First-principles data

Calculations on Nb1 O6 Sr2 V1 [P4/mmm, No. 123] ((001) in-plane biaxial strain of -2.25%) with PBE yield a theoretical band gap of 0.00 eV.

With r2SCAN, we obtain for Ag2 Nb1 O6 Ta1 [R3, No. 146] a mean electron mass of 0.76 electron masses.

Calculations on MgZn7O8 [Cm] (+1% uniaxial strain along [100]) with PET-OMat-S+D3(BJ) (machine-learned potential) yield an energy relative to the unstrained cell of 0.543 meV/atom and a uniaxial stress, positive in tension of 1.378 GPa.

With r2SCAN, we obtain for Ca1 Hg1 O1 S1 [P6_3mc, No. 186] a lattice constant a of 3.852 Å, a lattice constant c of 12.37 Å, a density of 6.035 g/cm³, a mean distance to the nearest neighbour of 2.306 Å, a shortest distance from S to its first shell of neighbours of 2.594 Å and a longest distance from S to its first shell of neighbours of 2.594 Å.

With PBEsol, we obtain for potassium tetrachloropalladate(II) [P4/mmm, No. 123] ((001) in-plane biaxial strain of -0.75%) a theoretical band gap of 1.51 eV. Experimentally, unstrained K2PdCl4 (P4/mmm) has an optical gap of 1.83 eV (single crystal, 8 K, optical absorption).

Calculations on Li6AsPO8 [P23] with PBEsol yield a mean electron mass of 0.62 electron masses.

With PBEsol, we obtain for Al1 Cu1 Ta2 [Pmmm, No. 47] an energy of formation of -0.06 eV per atom.

With PBEsol, we obtain for manganese metagermanate ilmenite (-1% strain applied along the [0001] axis) a net moment of 0.00 μB per atom.

Calculations on Ba2SrTi3O9 [Pmm2] (+2% uniaxial strain along [010], other dimensions held) with PBE yield a uniaxial stress, positive in tension of 4.859 GPa.

Calculations on Al1 B3 N4 [Imm2, No. 44] with LDA (remark: doubtful: it includes the strain energy of another functional's geometry) yield an energy of formation of -1.09 eV per atom.

With r2SCAN, we obtain for cubic zirconium nitride an energy of formation of -1.99 eV per atom. Experiment gives ZrN (Fm-3m) a formation enthalpy of -87 kcal/mol, or -1.89 eV/atom (298 K).

Calculations on Pb1 Se5 Sn4 [I4/mmm, No. 139] ((001) in-plane biaxial strain of +1.6%) with optB88-vdW (remark: doubtful: the gap is so narrow that the bands may be crossed or inverted) yield a theoretical smallest direct gap of 0.045 eV.

Calculations on LaMnMg2 [P4/mmm] with PBE (remark: doubtful: it includes the strain energy of another functional's geometry) yield an energy of formation of 0.15 eV per atom.

Calculations on lanthanum indate [P3m1, No. 156] with SevenNet-0 (machine-learned potential) yield a volume of 15.2 Å³ per atom. Experimentally, LaInO3 (Pnma) has a volume of 13.97 Å³/atom (295 K, diffraction).

With WC, we obtain for C6 Hf1 Ta5 [P-3m1, No. 164] a density of states within about 0.4 eV of the Fermi level of 0.300 states/eV per atom.

Calculations on Bi1 K6 Sb1 [P-6m2, No. 187] with r2SCAN yield a theoretical band gap of 0.52 eV.

Calculations on GaSc3N4 [Pm] with r2SCAN yield a volume of 12.9 Å³ per atom.

With PBE, we obtain for Al1 Pd1 Sc1 Zn1 [F-43m, No. 216] a volume of 16.4 Å³ per atom.

Calculations on Ca3 Mn2 O7 [Cmc2_1, No. 36] (-1.5% strain applied along the [001] axis) with r2SCAN yield a lattice constant a of 19.49 Å, a lattice constant b of 5.264 Å, a lattice constant c of 5.175 Å, a density of 4.281 g/cm³, a mean distance to the nearest neighbour of 1.992 Å and a shortest distance from Mn to its first shell of neighbours of 1.874 Å. When Ca3 Mn2 O7 (Ruddlesden-Popper n=2, polar orthorhombic A2_1am, Cmc21) is measured, a = 5.242, b = 5.24, c = 19.354 Å (ceramic, 207 K, A2_1am setting, powder XRD, on the paper's own axes).

With LDA, we obtain for Al1 As2 B3 N2 [Imm2, No. 44] an energy of formation of -0.13 eV per atom.

Calculations on HgZnSSe [R3m] with LDA yield a volume of 22.4 Å³ per atom.

Calculations on Al2 As1 P1 [R3m, No. 160] with MACE-MPA-0+D3(BJ) (machine-learned potential) yield a lowest optical phonon at the zone centre (negative if imaginary) of 91.26 cm⁻¹.

With PBE, we obtain for Al2 C1 Hf4 N1 [P-3m1, No. 164] ((0001) in-plane biaxial strain of -0.8%) a lattice constant a of 3.216 Å, a lattice constant c of 14.40 Å, a density of 10.22 g/cm³, a mean distance to the nearest neighbour of 2.428 Å, a shortest distance from Al to its first shell of neighbours of 2.960 Å and a longest distance from Al to its first shell of neighbours of 3.216 Å.

With PBE+D3(BJ), we obtain for LaBi2 [Cmce] (remark: doubtful) a density of states within about 0.4 eV of the Fermi level of 0.442 states/eV per atom.